[r²SCAN] MgFe2PdO6 (space group R3): bulk modulus = 200 GPa
[HSE06+D3] chalcopyrite-type CuInTe2, NSP calculation: calculated band gap = 1.21 eV [experiment: CuInTe2 (chalcopyrite, I-42d): band gap = 1.01 eV]
[HSE06] CaNi2F6 (space group P-31m): calculated band gap = 6.38 eV
[r²SCAN] TiIrPt2 (space group P4/mmm): volume = 14.7 Å³ per atom
[r²SCAN] Ce2InO2(1 0 3) surface (space group I4/mmm): work function = 2.72 eV
[PBE0] CuZr3(P2O7)4 (space group P1) (remark: the magnetic order is undecided): net magnetic moment = 0.07 μB per atom
[evGW0 from r²SCAN] BaCa(O2)2 (space group P-1): least direct gap by evGW0 = 6.15 eV
[LDA] ilmenite-type NaNbO3(0001) surface: ionization potential = 5.68 eV
[an optimally tuned hybrid (PBE-based)] CaS3O10 (space group P21/c): calculated excess of the least direct gap over the band gap, by the optimally tuned hybrid = 0.00 eV, tuned share of exact exchange at short range = 37.4 %, spread of the Wannier function that it's tuned on = 2.06 Å²
[r²SCAN] La2MgRuO6 (space group R-3), interstitial Cl (remark: may include the filling of a band): binding energy of one added Cl atom = -3.26 eV
[r²SCAN] NbAl (space group Cmmm): volume = 16.7 Å³ per atom
[r²SCAN] LuN (space group Fm-3m): volume = 13.3 Å³ per atom [experiment: volume = 13.53 Å³/atom (diffraction)]
[r²SCAN] Ti4WC5 (space group I4/m), neutral C vacancy, C-rich: formation energy = 0.43 eV
[r²SCAN] rock-salt ScN(1 0 0) surface (space group Fm-3m): semilocal ionisation energy = 3.76 eV, semilocal electron affinity = 3.44 eV
[PBEsol] ScZr5N4 (space group C2/m): bulk modulus = 179 GPa
[HSE06] KCr3O8 (space group C2/m): volume = 15.4 Å³ per atom [experiment: volume = 14.89 Å³/atom (diffraction)]
[r²SCAN] BaGe6 (space group Cmcm), (110) surface: surface energy = 0.46 J/m²
[r²SCAN0] NaBa3Mg8(PO4)8 (space group P-1): calculated band gap = 0.00 eV
[r²SCAN] Ca3Ga4O9 (space group Cmm2): net magnetic moment = 0.00 μB per atom
[r²SCAN] Pd2B (space group P-3m1): calculated band gap = 0.00 eV
[r²SCAN+rVV10] CsI3(2 1 0) surface (space group Pnma): surface energy = 0.18 J/m²
[r²SCAN+rVV10] Sc3AsTe2 (space group R-3m), (01-15) surface: surface energy = 0.96 J/m²
[G0W0 with spin-orbit coupling] LiCaBr3 (space group P21/m): calculated band gap = 7.39 eV
[r²SCAN] LaGdO2(1 0 1) surface (space group I41/amd): surface energy = 0.87 J/m²
[r²SCAN] MoMn2B4 (space group Immm), (013) surface: work function = 3.96 eV
[r²SCAN] rock-salt SnTe (space group Fm-3m): net magnetic moment = 0.00 μB per atom
[r²SCAN+U] Sr16Mn7ZrMo8O48 (space group P-1): bulk modulus = 138 GPa
[DD-r²SCANH with spin-orbit coupling] La2MgO2Se2 (space group P-4m2): calculated band gap = 4.22 eV
[r²SCAN] ScZr2Ga2 (space group P4/mbm): elongation of the equilibrium shape = 1.04, flatness of the equilibrium shape = 1, share of the equilibrium shape on its main form of face = 31 %, mean surface energy of the equilibrium shape = 1.73 J/m², formation energy of a 5 nm particle = -0.349 eV per atom, sphericity of the equilibrium shape = 0.97
[r²SCAN] V5GeSi2 (space group I4/mcm): volume = 13.2 Å³ per atom
[an optimally tuned hybrid (PBE-based)] Cd3ZnS4 (space group P-43m): tuned share of exact exchange at short range = 29.8 %, spread of the Wannier function that it's tuned on = 2.95 Å²
[r²SCAN] Co6H (space group P-31m): elongation of the equilibrium shape = 1, flatness of the equilibrium shape = 1.1, share of the equilibrium shape on its main form of face = 24.4 %, mean surface energy of the equilibrium shape = 2.23 J/m², formation energy of a 5 nm particle = 0.209 eV per atom, sphericity of the equilibrium shape = 0.95